{"formula": "tetragonal cesium lithium vanadium oxide CsLi2VO4", "sg": "I-42m", "xc": "r²SCAN", "remark": "without LO-TO splitting", "highest zone-center phonon [cm-1]": 824}
{"formula": "Ca3WO6", "sg": "P21/c", "case": "+0.75% shear strain between [100] and [010]", "xc": "GGA-PBEsol", "remark": "without LO-TO splitting", "highest zone-center phonon [cm-1]": 798, "lab value": "unstrained Ca3WO6 (P21/c): highest zone-centre phonon = 811 cm⁻¹ (powder, Raman)"}
{"formula": "monoclinic Sn3GeSe4", "sg": "Cm", "case": "under 1 GPa", "xc": "r²SCAN", "remark": "without LO-TO splitting", "highest zone-center phonon [cm-1]": 234}
{"formula": "HgPbS2", "sg": "Cm", "xc": "HSE", "remark": "without LO-TO splitting", "highest zone-center phonon [cm-1]": 283}